Crystal & Symmetry & Case & Functional & Result & observed \\
\hline
monoclinic ordered Mg₀.₄Zn₀.₆O & Cm & - & LDA & cell parameter a 10.55 angstrom; cell parameter along the b axis 3.201 angstrom; c lattice constant 7.807 angstrom & - \\
tetragonal Si₃C & P4̄m2 & - & PBE & cell parameter a 3.438 angstrom; c lattice constant 5.026 angstrom & - \\
trigonal ordered Ga₀.₅Al₀.₅As & P3m1 & - & r2SCAN & cell parameter a 4.000 angstrom; c lattice constant 19.76 angstrom & - \\
Li2TaNbO6 & R-3 & Zr substituting for Ta, 1 in 4 & PBE & cell parameter a 5.231 angstrom; c lattice constant 13.94 angstrom; average distance from the impurity site to the 6 nearest atoms 2.091 angstrom; lattice volume change on a per-atom basis 1.419 % & - \\
trigonal ordered Bi₂Se₀.₅S₀.₅ & P3̄m1 & Cl_S, 1 in 6 & PBE+D3(BJ) & cell parameter a 4.166 angstrom; c lattice constant 23.73 angstrom; average distance from the impurity site to the 3 nearest atoms 3.006 angstrom; lattice volume change on a per-atom basis 1.764 % & - \\
willemite-II Si3N4 & I-43d & - & PBE & cell parameter a 6.492 angstrom; ρ 3.406 g/cm^3; mean nearest-neighbour (NN) spacing 1.757 angstrom; average nearest-neighbor distance around Si (CN = 4) 1.757 angstrom & Si3N4 (amorphous): density 3.1 g/cm³ (298 K) \\
monoclinic barium metatitanate (BaTiO₃) & Pm & La_Ba, 1 in 6 & PBEsol & cell parameter a 3.970 angstrom; cell parameter along the b axis 3.969 angstrom; c lattice constant 3.971 angstrom; average distance from the impurity site to the 12 nearest atoms 2.736 angstrom; lattice volume change on a per-atom basis -2.607 % & - \\
rhombohedral ordered AlP₀.₇₅As₀.₂₅ & R3m & Se_P (site 2 of 3), 1 in 12 & PBE & cell parameter a 3.944 angstrom; c lattice constant 38.45 angstrom; average distance from the impurity site to the 4 nearest atoms 2.551 angstrom; lattice volume change on a per-atom basis 0.369 % & - \\
Ni2GeSi & P21 & - & PBEsol & cell parameter a 4.581 angstrom; cell parameter along the b axis 4.527 angstrom; c lattice constant 4.602 angstrom; ρ 7.593 g/cm^3; mean nearest-neighbour (NN) spacing 2.362 angstrom; cell angle beta (conventional cell) 91.32 degrees & - \\
trigonal Cd₅HgSe₂Te₄ & P3m1 & - & PBE & cell parameter a 4.585 angstrom; c lattice constant 22.55 angstrom & - \\
Al7As4Sb3 & R3m & - & PBE & cell parameter a 4.204 angstrom; c lattice constant 72.23 angstrom & - \\
delafossite AgInO2 & R-3m & Mg substituting for In, 14.3% Mg & PBEsol & cell parameter a 3.249 angstrom; c lattice constant 18.69 angstrom; average distance from the impurity site to the 6 nearest atoms 2.115 angstrom; lattice volume change on a per-atom basis -2.513 % & - \\
monoclinic NiFe & C2/m & - & PBE & cell parameter a 8.332 angstrom; cell parameter along the b axis 2.518 angstrom; c lattice constant 4.393 angstrom; ρ 8.383 g/cm^3; mean nearest-neighbour (NN) spacing 2.460 angstrom; cell angle beta (conventional cell) 100.1 degrees & NiFe (tetrataenite, P4/mmm): density 8.275 g/cm³ (calculated from cell) \\
C40 tantalum disilicide & P6₂22 & - & PBE & cell parameter a 4.811 angstrom; c lattice constant 6.602 angstrom; ρ 8.924 g/cm^3; mean nearest-neighbour (NN) spacing 2.586 angstrom; min. internuclear distance 2.569 angstrom & a = 4.77, c = 6.55 Å, density 9.08 g/cm³ \\
alpha-tin(II) oxide & - & Sb_Sn, 1 in 16 & r2SCAN+D3(BJ) & cell parameter a 3.789 angstrom; c lattice constant 4.683 angstrom; average distance from the impurity site to the 4 nearest atoms 2.103 angstrom; lattice volume change on a per-atom basis -2.263 % & - \\
tetragonal Sr₂NiTeO₆ & I4/m & - & PBE & cell parameter a 5.595 angstrom; c lattice constant 8.187 angstrom & - \\
orthorhombic SrHg₂Si₂ & Imm2 & Al_Si (5-fold site), under -1.2% of biaxial strain in the (001) plane (on the ordered crystal's own axes), 12.5% Al & PBE & cell parameter a 4.013 angstrom; cell parameter along the b axis 5.168 angstrom; c lattice constant 11.45 angstrom; average distance from the impurity site to the 5 nearest atoms 2.635 angstrom; lattice volume change on a per-atom basis 0.854 % & - \\
monoclinic PdTaNbSe₆ & Cm & As_Se (site 1 of 6), 1 in 30 & rVV10 & cell parameter a 12.63 angstrom; cell parameter along the b axis 3.420 angstrom; c lattice constant 10.68 angstrom; average distance from the impurity site to the 3 nearest atoms 2.680 angstrom; lattice volume change on a per-atom basis -0.041 % & - \\
hexagonal RuIr & P6̄m2 & - & PBEsol & cell parameter a 2.707 angstrom; c lattice constant 4.319 angstrom & - \\
Al3B4N6P & Imm2 & C substituting for N (site 4 of 6), 16.7% C & PBE & cell parameter a 2.809 angstrom; cell parameter along the b axis 2.955 angstrom; c lattice constant 29.90 angstrom; average distance from the impurity site to the 4 nearest atoms 1.660 angstrom; lattice volume change on a per-atom basis 3.093 % & - \\
monoclinic tungsten diphosphide & - & - & PBEsol & cell parameter a 8.462 angstrom; cell parameter along the b axis 3.150 angstrom; c lattice constant 7.450 angstrom; ρ 9.420 g/cm^3; mean nearest-neighbour (NN) spacing 2.379 angstrom; cell angle beta (conventional cell) 119.2 degrees & a = 8.49, b = 3.162, c = 7.456 Å (alpha, monoclinic OsGe2-type, single crystal, single-crystal X-ray diffraction, on the paper's own axes), density 9.3 g/cm³ (α) \\
W3MoSi8 & Cmmm & - & PBE & cell parameter a 4.567 angstrom; cell parameter along the b axis 7.877 angstrom; c lattice constant 9.132 angstrom; ρ 8.817 g/cm^3; mean nearest-neighbour (NN) spacing 2.612 angstrom; min. internuclear distance 2.603 angstrom & - \\
alpha-elemental tin & Fd3̄m & - & PBEsol & cell parameter a 6.538 angstrom; ρ 5.643 g/cm^3; mean nearest-neighbour (NN) spacing 2.831 angstrom; average nearest-neighbor distance around Sn (CN = 4) 2.831 angstrom & a = 6.46 Å (α), density 5.7 g/cm³ (grey (diamond structure)) \\
rhombohedral Mg₂Zn₅O₇ & R3m & Ag_Zn (site 5 of 5), 1 in 15 & r2SCAN & cell parameter a 3.234 angstrom; c lattice constant 55.52 angstrom; average distance from the impurity site to the 4 nearest atoms 2.214 angstrom; lattice volume change on a per-atom basis 1.383 % & - \\